Calculations on a WRh2O6(001) slab (P4_2/mnm) (4.5 Å film) with PBEsol yield a density of states N(E) averaged over approximately E_F ± 0.2 eV of 0.965 states/eV per atom.
Calculations on a Hg_Cd center in ZnCdMg2S4 (I-42m) (1 in 5) with PBEsol yield a substitution energy of 0.89 eV.
With r²SCAN+D3(BJ), we obtain for a nanosheet of Hf3Te2 (I4/mmm) (3 layers) a ⟨d_NN⟩ of 2.936 Å, an out-of-plane distance between the outermost atoms of 24.27 Å and an average interlayer spacing of 9.101 Å.
Calculations on Ru2Mn2ScLuSi4 (C222) with r2SCAN yield a density of states N(E) averaged over approximately E_F ± 0.4 eV of 0.342 states/eV per atom, a spin polarization around the Fermi energy of 15.64 %, a G_VRH of 81.84 GPa, a Hill-averaged Young's modulus of 208.1 GPa, a maximum spin magnetic moment on a single atom of 3.045 μ_B and an enthalpy of mixing ΔH_mix from the I-4m2 end members ScMnRuSi2 and LuMnRuSi2 of 1.255 meV/atom.
Calculations on a SnAg2Pd3(010) slab (Cmmm) (18.4 Å film) with optB86b-vdW yield a workfunction of 4.68 eV.
Calculations on the (001) surface of LaSe2 (P21/c) (12.6 Å film) with LDA yield a calculated energy gap of 0.99 eV. In experiments on LaSe2 (P21/c), the band gap is 1.06 eV (film, optical transmission).
With HSE06+BSE, we obtain for a nanosheet of CoCl3 (C2/m) (1 layer) a binding energy of the lowest zero-momentum exciton of 1.886 eV and a lowest dipole-allowed exciton energy of 2.451 eV.
Calculations on a neutral V_Ag center in TiCrAgS4 (I2_12_12_1) (28-atom cell) with LDA (remark: doubtful: the moment doesn't fit the electron count, so bands are partly filled on this k-mesh) yield a calculated occupied-unoccupied gap of 0.000 eV.
With r2SCAN, we obtain for a hexagonal Laves phase Ru2Y(10-10) slab (13.5 Å film) a density of states N(E) averaged over approximately E_F ± 0.2 eV of 1.173 states/eV per atom.
Calculations on GaLaSe2 (Pmc2_1) with MS0 (remark: doubtful: it includes the strain energy of another functional's geometry) yield an E_form of -1.45 eV atom⁻¹.
With r2SCAN, we obtain for the (100) surface of RaZnPF (P4/nmm) (8.3 Å film) a surface energy γ of 0.61 J/m².
Calculations on the (100) surface of GdOs2Si2 (I4/mmm) (6.2 Å film) with PBEsol yield a workfunction of 4.39 eV.
Calculations on Ti3Ir2NiGa3 (P-62m) with r²SCAN+rVV10 yield a density of states N(E) averaged over approximately E_F ± 0.2 eV of 0.227 states/eV per atom.
With HSE06, we obtain for ordered Sc0.5Al0.5N (Pm) a calculated widest band gap in the vicinity of the Fermi level of 4.429 eV and a calculated occupied-unoccupied gap of 4.429 eV.
Calculations on a neutral V_Ba center in Ga4Pd3Ba (P4/mmm) (32-atom cell) with optB88-vdW yield a density of states N(E) averaged over approximately E_F ± 0.4 eV of 0.477 states/eV per atom.
With HSE06, we obtain for a Ni_Co center in Al11Co (P-3m1) (1 in 4) a density of states N(E) averaged over approximately E_F ± 0.4 eV of 0.352 states/eV per atom and a spin polarization around the Fermi energy of -4.34 %.
Calculations on BiNa2Rb (Pmmn) with r²SCAN+rVV10 (remark: doubtful: the gap is so narrow that the bands may be inverted) yield a hole eff. mass (directional harmonic avg.) of 0.154 mₑ.
Calculations on CuCo2Sc4 (R-3m) with r2SCAN yield a V/N of 17.2 Å³ per atom.
With HSE06, we obtain for neutral interstitial vanadium in V2Ta4C3 (P3m1) (36-atom cell) a density of states N(E) averaged over approximately E_F ± 0.4 eV of 0.287 states/eV per atom.
Calculations on a Na_In center in orthorhombic InLaO3 (Pnma) (1 in 8) with vdW-DF yield a total spin magnetic moment of the cell of 1.998 μ_B and a maximum spin magnetic moment on a single atom of 0.161 μ_B.
With HSE06, we obtain for an AuIrSr4(101) slab (P4/mmm) (16.9 Å film) a calculated energy gap of 0.00 eV.
Calculations on Y2Se3 (R-3c) with r2SCAN yield a calculated energy gap of 2.41 eV.
With MACE-MPA-0 (machine-learned potential), we obtain for Ga2Co2Ge (P-3m1) a minimum optical phonon frequency ω_min at the Γ point (imaginary modes negative) of 121.3 cm-1.
With r2SCAN, we obtain for Ga substituting for Sn (site 4 of 6) in AuCuInSn3 (P3m1) (1 in 18) a density of states N(E) averaged over approximately E_F ± 0.4 eV of 0.371 states/eV per atom.
With SCAN+rVV10, we obtain for the (010) surface of HgZn2SSe2 (Cm) (6.0 Å film) (remark: doubtful: it includes the strain energy of another functional's geometry) a surface energy γ of 0.47 J/m².
With r2SCAN, we obtain for a neutral Ge_i center in NbGeAs (P4/nmm) (24-atom cell, from the pure elements) a ΔE_f of 5.76 eV.
Calculations on Au2CuGa2 (Fmm2) with PBEsol (remark: doubtful: it relaxed to a cell whose proportions differ from the given one's by over 8%) yield a density of states N(E) averaged over approximately E_F ± 0.4 eV of 0.296 states/eV per atom.
Calculations on O substituting for N (site 2 of 3) in Nb6CN5 (P-6m2) (1 in 20) with r²SCAN+rVV10 yield a density of states N(E) averaged over approximately E_F ± 0.4 eV of 0.226 states/eV per atom.
With rMS-RPBEl, we obtain for a MoScO2(10-10) slab (R-3m) (3.5 Å film) a workfunction of 3.62 eV.
With LAK, we obtain for Ga11Ti5 (P4mm) a density of states N(E) averaged over approximately E_F ± 0.4 eV of 0.348 states/eV per atom.
With PBEsol+SOC, we obtain for a CdPd2Dy2(100) slab (P4/mbm) (3.8 Å film) a workfunction of 3.00 eV.
With r²SCAN+D3(BJ), we obtain for Cl substituting for O in GaPOS3 (P1) (25% Cl) a calculated occupied-unoccupied gap of 0.820 eV.